PBE predicts that the (11-20) facet of In2Al3Sb5 (R3m) (thickness t = 6.8 Å) has an electron affinity of 4.6 eV.
SevenNet-l3i5 (machine-learned potential) predicts that SnSiGe2O8 (P2) has a S-wave velocity of the polycrystalline material of 4.308 km/s and a θD from the mean sound velocity of 668.5 K.
PBE gives the (100) facet of NaFeAs (P4/nmm) (thickness t = 7.9 Å) (remark: doubtful) an avg. NN distance rNN of 2.487 angstrom, a height difference between the highest and lowest nuclei in the film of 6.932 angstrom and a shortest interatomic distance d_min of 2.266 angstrom.
PBE predicts that Co substituting for Fe (site 1 of 2) in LaBiFe2O6 (R3) (1 in 6) has a unit cell dimension a of 5.610 angstrom, a cell length c of 13.72 angstrom, a doped-site bond distance d_avg, averaged over the 6 nearest neighbours of 2.047 angstrom and an atomic volume change ΔΩ/Ω0 of -0.794 %.
PBE+D3(BJ) predicts that In2SeS (P3m1) has a reciprocal of the direction-averaged inverse hole effective mass of 0.174 m₀.
PBE gives MgZnSc2Al2O8 (Imm2) (remark: doubtful: it includes the strain energy of another functional's geometry) a formation energy of -2.9 eV per atom.
HSE06 predicts that a sheet of AlBN2 has a theoretical band gap of 4.5 eV.
r2SCAN+rVV10 gives Sc-site Sn in InScN2 (P3m1) (-1% biaxial strain in the (0001) plane, 1/9 doping) a theoretical max. energy gap near EF of 1.591 eV and a theoretical ε(lowest unoccupied) − ε(highest occupied) of 0.000 eV.
revPBE predicts that a 2D sheet of ZrTiSn2S8 has an electron affinity of 6.1 eV.
PBEsol+D3 predicts that the (110) facet of CsCl-type RbCl (thickness t = 8.2 Å) has a theoretical lowest direct bandgap of 4.608 eV. In the lab, bulk RbCl (NaCl type, Fm-3m) shows a band gap of 8.2 eV.
HSE06 gives a neutral vacant Cu site (site 2 of 2) in Cu2InGaO4 (Pmma) (supercell of 32 atoms) a theoretical max. energy gap near EF of 1.518 eV and a theoretical ε(lowest unoccupied) − ε(highest occupied) of 0.000 eV.
PBEsol predicts that the (110) facet of KFe2S3 (Cmcm) (thickness t = 13.3 Å) (remark: doubtful) has an avg. NN distance rNN of 2.283 angstrom, a height difference between the highest and lowest nuclei in the film of 11.95 angstrom and a shortest interatomic distance d_min of 2.090 angstrom.
PBE+D3(BJ) predicts that BiF5 (I4/m) has a cell length c of 4.345 angstrom. In experiments on it, a = 6.565, c = 4.23 Å (tetragonal).
PBEsol gives BeCdSeS (Pmm2) a unit cell dimension a of 3.751 angstrom, a b of 3.833 angstrom and a cell length c of 5.692 angstrom.
PBEsol+D3(BJ) gives the (110) facet of zinc-blende GaN (F-43m) (thickness t = 6.4 Å) (remark: doubtful: it includes the strain energy of another functional's geometry) a surface energy of 2.5 J/m².
PBE gives N-site S (site 2 of 4) in α-Si3N4 (1/16 substitution) a net spin magnetization integrated over the cell of 0.968 μ_B and a maximum local spin moment of 0.042 μ_B.
WC gives the (010) surface of MgCdZn2Te4 (Cm) (11.2 Å film) an E_vac − E_VBM of 5.4 eV.
MACE-MPA-0 (machine-learned potential) predicts that Ga4AlAs4Sb (Cm) has a min. optical phonon freq. at Γ (imag. as negative) of 49.84 cm^-1.
PBEsol predicts that Si2CGe (R3m) has a formation energy of 0.3 eV per atom.
PBEsol gives a neutral vacant Co site in Fe7Co (I4/mmm) (-2.4% biaxial (001) strain, 32-atom supercell, Co-rich conditions) (remark: doubtful) an energy of formation of 2.3 eV.
r²SCAN gives Ta3Nb3As5P (Cm) a V/N of 17 Å3/atom.
r²SCAN gives Se-site As (site 2 of 3) in Pd2Se3S (Pc) (16.7% As doping) a density of electronic states g(E) within roughly 0.4 eV on either side of the Fermi level of 0.508 states/eV per atom.
PBE gives monoclinic HfO2 (P2_1/c) a unit cell dimension a of 5.141 angstrom, a b of 5.190 angstrom, a cell length c of 5.325 angstrom and a lattice parameter β (conventional cell) of 99.69 deg. When it is measured, a = 5.117, b = 5.175, c = 5.291 Å (on the paper's own axes).
r2SCAN+SOC gives the (100) surface of MnP-type IrSi (Pnma) (16.7 Å film) a work function Φ of 5.1 eV. Measurements on IrSi (Pnma) find a work function of 5.08 eV (photoemission in UHV).